We ran r²SCAN+rVV10 on a randomly substituted solid solution of Ge0.625Cd0.375Se [Pnma] (remark: The cell didn't keep the structure that is given, since its atoms moved up to 3.0 Å from their sites and it was strained by 4%, so its values are those of a distorted form) and found that its volume is 25.1 Å³/atom. We ran r²SCAN+rVV10 on PdGe2Te4 [R-3m] and found that its volume is 26.6 Å³/atom. We ran r²SCAN+rVV10 on orthorhombic ordered Hg0.5Cd0.5S [Pmn2_1] and found that its volume is 25.3 Å³/atom. We ran r2SCAN on rhombohedral MnAg6F12 [R-3] and found that its volume is 14.5 Å³/atom. When monoclinic ThS3 [P2_1/m] is calculated with r²SCAN+rVV10, the volume is 25.6 Å³/atom. We ran r2SCAN on a random alloy of InN0.938As0.062 [P63mc] and found that its volume is 16.2 Å³/atom. We ran r²SCAN+rVV10 on monoclinic Bi5In2Ba5 [C2/m] and found that its volume is 39.0 Å³/atom. When cubic ReEuBa2O6 [Fm-3m] is calculated with r2SCAN, the volume is 15.4 Å³/atom. We ran r2SCAN on cubic SrSnO3 [Pm-3m] and found that its volume is 13.4 Å³/atom. In experiments on SrSnO3 (Pnma), the volume is 13.07 Å³/atom (diffraction). When monoclinic UTlBr6 [Cc] is calculated with r²SCAN+rVV10, the volume is 37.3 Å³/atom. When orthorhombic ordered Cd0.5Zn0.5Se [Pmn2_1] is calculated with r²SCAN+rVV10, the volume is 25.2 Å³/atom. We ran r²SCAN+rVV10 on monoclinic PbNpO8Te2 [C2/m] and found that its volume is 15.9 Å³/atom.